NiPdCo (P3m1, #156) / optB88-vdW / theoretical E_gap: 0.00 eV
MoWS4 (P-6m2, #187) / rSCAN / theoretical E_gap: 0.91 eV [measured: MoWS4 (alloy, P63/mmc): band gap 1.4 eV (photoluminescence at ambient conditions)]
Sn8AgPd (C222, #21) / GGA-PBE / theoretical E_gap: 0.00 eV
PdCoFe4 (Pm, #6), cell parameters taken from Fe4CoNi / LDA / theoretical E_gap: 0.00 eV
PtZrS4 (P2/m, #10) / LAK / theoretical E_gap: 0.98 eV
La2Zn17 (R-3m) / MS2 / theoretical E_gap: 0.00 eV
wurtzite CdSe (P63mc) / HSE / theoretical E_gap: 1.19 eV [measured: band gap 1.75 eV (hexagonal)]
Al4Ir3 (C2/m, #12), cell parameters taken from Ni3Al4 / r²SCAN / theoretical E_gap: 0.00 eV
GeSb2SeTe3, isolated sheet / PBE0@PBE / theoretical E_gap: 1.54 eV
CdZn3Br8, isolated sheet, cell parameters taken from Zn3CoBr8 / HSE / theoretical E_gap: 4.78 eV
W2MoS3Se3, isolated sheet / HSE / theoretical E_gap: 2.18 eV
lead metastannate (PbSnO3) (Amm2, #38), biaxially strained by +0.75% in the (010) plane / HSE / theoretical E_gap: 2.21 eV [measured: unstrained PbSnO3 (Fd-3m): band gap 2.8 eV (powder, UV-vis diffuse reflectance)]
strontium hafnium oxide (SrHfO3) (P4/mbm, #127) / PBE0@PBE / theoretical E_gap: 6.22 eV [measured: SrHfO3 (cubic perovskite, Pm-3m): band gap 6.1 eV]
SnMg6P (Amm2, #38) / RPBE / theoretical E_gap: 0.00 eV
SnCdGe2O7 (C2, #5), biaxially strained by -1.6% in the (001) plane / GGA-PBE / theoretical E_gap: 2.06 eV
NbFePb2O6 (Fm-3m, #225), P = 5 GPa / GGA-PBEsol / theoretical E_gap: 0.00 eV [measured: PbFe0.5Nb0.5O3 (perovskite, Cm) at ambient pressure: band gap 2.55 eV (powder, UV-Vis spectroscopy)]
InSc7N8 (C2/m, #12), biaxially strained by +1% in the (010) plane / HSE / theoretical E_gap: 1.48 eV
cubic Laves phase Al2Lu (Fd-3m, #227), biaxially strained by +1.5% in the (001) plane / r²SCAN / theoretical E_gap: 0.00 eV [measured: unstrained Al2Lu (Fd-3m): band gap 0 eV (a metal, no gap)]
SnSiO4 (C2, #5), P = 3 GPa / PBEsol+D3(BJ) / theoretical E_gap: 2.81 eV
Cd3SnTe4 (P4/mmm) / rSCAN / theoretical E_gap: 0.00 eV
tin(IV) oxide (SnO2) (P6222, #180) / GGA-PBEsol / theoretical E_gap: 1.94 eV [measured: SnO2 (rutile, P42/mnm): band gap 3.7 eV]
novgorodovaite (CaCH2O3Cl), biaxially strained by -1% in the (001) plane / HSE06@PBE / theoretical E_gap: 5.20 eV
Zn5Mg3S4Se4 (Pm, #6), -1.5% strain applied along the [010] axis / GGA-PBEsol / theoretical E_gap: 1.74 eV
Al6GaN7 (R3m, #160), +1% (0001) biaxial strain, out-of-plane dimension fixed / GGA-PBEsol / theoretical E_gap: 2.80 eV
Ti2SeS (Pmm2) / GGA-PBE / theoretical E_gap: 0.00 eV
Ni2Sc2N3I3 (P-6m2, #187) / r²SCAN / theoretical E_gap: 0.00 eV
Cu3Pd3Ge2 (R-3m, #166), P = 4 GPa / GGA-PBE / theoretical E_gap: 0.00 eV
thallium monochloride (TlCl) (Pm-3m, #221) / rSCAN / theoretical E_gap: 2.47 eV [measured: band gap 3.2 eV (single crystal, luminescence excitation spectra)]
GaAlIn6Se8 (Amm2, #38) / HSE06@PBE / theoretical E_gap: 0.85 eV
SnAsF (F-43m, #216), P = 6 GPa / r²SCAN / theoretical E_gap: 0.00 eV
diindium trisulfide (In2S3) (R-3m, #166), +1.5% (0001) biaxial strain, out-of-plane dimension fixed / HSE06@PBE / theoretical E_gap: 1.24 eV [measured: unstrained In2S3 (β, I41/amd): band gap 2.1 eV (indirect)]
GaInAsSb (P3m1, #156) / r²SCAN (remark: doubtful: the gap is so narrow that the bands may be crossed or inverted) / theoretical E_gap: 0.10 eV